First-principles data

| compound | space group | measured | functional | volume per atom [Å3/atom] |
|---|---|---|---|---|
| CaAl2Se4 | Cccm | - | r2SCAN+rVV10 | 24.9 |
| SrTa2O6 | C2/m | SrTa2O6 (Pnma): volume 13.12 Å³/atom (diffraction) | r²SCAN | 14.7 |
| La2SiO4(CO3) | P-1 | - | r²SCAN | 12.9 |
| Ta3Sn | Pm-3n | volume 18.36 Å³/atom (diffraction) | r²SCAN | 18.5 |
| Mn3As | Cmcm | - | r²SCAN | 15.3 |
| SrBiF6 | R-3m | - | r2SCAN+rVV10 | 14.7 |
| Ba3(BO3)(PO4) | P63mc | - | r²SCAN | 16.2 |
| Ba4CoRe2O12 | R-3m | - | r2SCAN+U | 13.8 |
| CsAgCl2 | Cmcm | volume 29.84 Å³/atom (diffraction) | r2SCAN+rVV10 | 29.0 |
| TlAgI2 | I4/mcm | volume 33.30 Å³/atom (diffraction) | r2SCAN+rVV10 | 32.9 |
| calcium gallium sulfide | Cccm | CaGa2S4 (P21/c): volume 22.55 Å³/atom (270 K, diffraction) | r²SCAN | 22.2 |
| calcium carbodiimide | R-3m | volume 14.54 Å³/atom (diffraction) | r²SCAN | 14.5 |